Measurements on unstrained SrMg2N2 (P-3m1) find a = 3.622, c = 6.359 Å.
Q: What does r²SCAN give for SrMg2N2 (P-3m1, no. 164) (+1% isotropic strain within the (0001) plane)?
A: The a is 3.646 angstrom, the c-axis length is 6.315 angstrom, the density is 3.751 g/cm3, the mean distance to the closest neighbouring atom is 2.294 angstrom, the d_min(N–first shell) is 2.179 angstrom and the longest center-to-vertex distance in the N coordination polyhedron is 2.202 angstrom.

Task: estimate the HSE06 result for half-Heusler YPdSb.
Answer: computed minimum vertical band gap 1.389 eV